Simulation summary

With DFT (PBE), we obtain for BiSn$_2$Sr (space group P4/mmm) a V/N of 30.5 A^3/atom.

With LAK, we obtain for Zn$_4$LiP$_3$ (space group R3m) a V/N of 18.0 A^3/atom.

With DFT (r2SCAN), we obtain for Rb$_3$N$_3$F$_2$ (space group C2/m) a V/N of 22.1 A^3/atom.

With DFT (r2SCAN), we obtain for Li8AlN (space group P3m1) a V/N of 18.5 A^3/atom.

Calculations on ZnZr$_7$ (space group C2) with DFT (PBEsol) yield a V/N of 21.2 A^3/atom.

With DFT (r2SCAN), we obtain for Al$_2$MgGe$_2$ (space group P$\bar{3}$m1) a V/N of 19.7 A^3/atom.

Calculations on KNa(IO3)2 (space group P21) with DFT (r2SCAN) yield a V/N of 16.7 A^3/atom.

Calculations on ordered CaAl$_2$Te$_{0.5}$Se$_{3.5}$ (space group Pm) with DFT (r2SCAN) yield a V/N of 26.4 A^3/atom.

Calculations on BiAgNa$_2$ (space group Cmcm) with r2SCAN+rVV10 yield a V/N of 26.8 A^3/atom.

Calculations on Li₂SrMgSb₂ (space group P3m1) with DFT (r2SCAN) yield a V/N of 25.3 A^3/atom.

With DFT (r2SCAN), we obtain for Tl$_2$KBS$_3$ (space group Cm) a V/N of 27.0 A^3/atom.

Calculations on ZnLi$_2$F$_4$ (space group I$\bar{4}$2m) with rev-vdW-DF2 yield a V/N of 12.9 A^3/atom.

With DFT (r2SCAN), we obtain for Ruddlesden-Popper SnSr$_2$O$_4$ (space group I4/mmm) a V/N of 14.8 A^3/atom.

Calculations on Co2UO6 (space group P42/mnm) (no spin) with DFT (r2SCAN) yield a V/N of 10.5 A^3/atom.

With DFT (r2SCAN), we obtain for PbTl$_4$Mg$_4$Na (space group P4/m) a V/N of 24.6 A^3/atom.

With r2SCAN+D4, we obtain for ThNBr (space group P4/nmm) a V/N of 21.5 A^3/atom.

With r2SCAN+rVV10, we obtain for PtPdLi$_2$ (space group Pnnm) a V/N of 13.4 A^3/atom.

Calculations on CoTa$_3$ (space group Pm$\bar{3}$n) with r2SCAN+rVV10 yield a V/N of 16.0 A^3/atom.

Calculations on Cd$_2$RbSb$_2$ (space group I4/mmm) with DFT (PBEsol) yield a V/N of 30.2 A^3/atom.

Calculations on MgS (space group Cmmm) with r2SCAN+rVV10 yield a V/N of 18.6 A^3/atom. In the lab, MgS (Fm-3m) shows a volume of 17.61 Å³/atom (diffraction).

Calculations on Y$_2$CaGeCl$_4$ (space group P$\bar{3}$m1) with DFT (r2SCAN) yield a V/N of 27.9 A^3/atom.

Calculations on ZnCdSrO$_3$ (space group Cmcm) with DFT (r2SCAN) yield a V/N of 15.8 A^3/atom.

With DFT (r2SCAN), we obtain for VS$_3$ (space group P2$_1$/m) a V/N of 18.5 A^3/atom.

Calculations on CuZr$_4$P (space group P4/mcc) with DFT (r2SCAN) yield a V/N of 18.9 A^3/atom.